DFT results

According to DFT-r2SCAN, Hf5Ta2SnC6Sb (R3m) has an average volume per atom of 15.1 A^3/atom.
At the r2SCAN+rVV10 level, NaLi3TiTeSe3 (P2_12_12_1) shows an average volume per atom of 24.8 A^3/atom.
According to DFT-r2SCAN, CsKHf4Sb4ON (P4/mmm) has an average volume per atom of 27.4 A^3/atom.
According to DFT-PBEsol, Ag4CdAl3 (P3m1) has an average volume per atom of 16.8 A^3/atom.
At the DFT-r2SCAN level, Zn5SCl4 (I4_1/a) shows an average volume per atom of 32.8 A^3/atom.
At the DFT-r2SCAN level, TaVC (P3m1) shows an average volume per atom of 12.4 A^3/atom.
At the r2SCAN+U level, NiPtO3 (P2_1/c) shows an average volume per atom of 10.2 A^3/atom.
At the DFT-r2SCAN level, Fe2AlSi (Fm-3m) shows an average volume per atom of 10.7 A^3/atom.
According to DFT-r2SCAN, ScH2I (P21/c) has an average volume per atom of 19.1 A^3/atom.
At the DFT-r2SCAN level, LaAlF6 (R-3m) shows an average volume per atom of 11.5 A^3/atom.
At the DFT-HSE06 level, Mg2SnGeN4 (Pc) shows an average volume per atom of 12.7 A^3/atom.
According to DFT-HSE06, chalcopyrite magnesium silicon arsenide (I-42d) has an average volume per atom of 23.4 A^3/atom.
According to r2SCAN+rVV10, ordered PtSe1.5S0.5 (P-3m1) has an average volume per atom of 20.7 A^3/atom.
At the SCAN level, Ba2YAgO3Te (P-42_1m) shows an average volume per atom of 21.3 A^3/atom.
At the DFT-PBEsol level, Cs3Nb8O12 (I4mm) shows an average volume per atom of 15.1 A^3/atom.
According to DFT-r2SCAN, HfTeO5 (P-1) has an average volume per atom of 12.1 A^3/atom.
According to DFT-r2SCAN, Na3V(SO4)3 (R3c) has an average volume per atom of 12.2 A^3/atom. When Na3V(SO4)3 (R-3) is measured, the volume is 12.47 Å³/atom (293 K, diffraction).
According to r2SCAN+rVV10, Y3O3ClF2 (P-3m1) has an average volume per atom of 15.2 A^3/atom.
At the DFT-r2SCAN level, Ho2NiSn6 (Cmmm) shows an average volume per atom of 23.9 A^3/atom.
At the r2SCAN+rVV10 level, LiRh4InGa4 (P4/m) shows an average volume per atom of 14.5 A^3/atom.
At the DFT-r2SCAN level, MnRuIrSn (F-43m) shows an average volume per atom of 15.2 A^3/atom.
At the r2SCAN+U level, CaLaNiTaO6 (Pc) shows an average volume per atom of 12.2 A^3/atom.
According to optB88-vdW, BiNb2S4 (R-3m) has an average volume per atom of 20.9 A^3/atom.
At the r2SCAN+rVV10 level, Ag2MgSiO4 (Pc) shows an average volume per atom of 12.8 A^3/atom.